First-principles data

optB88-vdW predicts that a sheet of GeSb2S2Te2 (space group R3m) (2 layers) (remark: doubtful) has a work function of 3.94 eV. DFT-PBEsol predicts that a neutral Y vacancy in a sheet of YCI (24-atom cell) (remark: doubtful) has a work function of 5.27 eV. PBEsol+SOC predicts that a (100) film of Pt2GeSi (about 7 Å thick ({110} on the underlying tetragonal axes), with Sn for the outermost Ge) has a work function of 4.34 eV. DFT-PBE gives a (110) film of RuAl (about 11 Å thick) a work function of 4.72 eV. DFT-PBE gives the (010) surface of Ni2SiGe (space group Pmc21) (5.7 Å film) a work function of 4.38 eV. vdW-DF-C09 gives the ordered Zr0.5Ti0.5Si2(0 0 1) surface (space group P2/c) (8.5 Å slab) a work function of 3.80 eV. DFT-PBEsol predicts that the full-Heusler NbFe2Al(1 1 0) surface (space group Fm-3m) (4.2 Å slab) (remark: doubtful) has a work function of 4.51 eV. Experiment gives Y (P63/mmc) a work function of 3.1 eV (photoelectric measurement). rev-vdW-DF2 gives the (11-20) surface of hcp Y (space group P63/mmc) (3.6 Å film) a work function of 2.98 eV.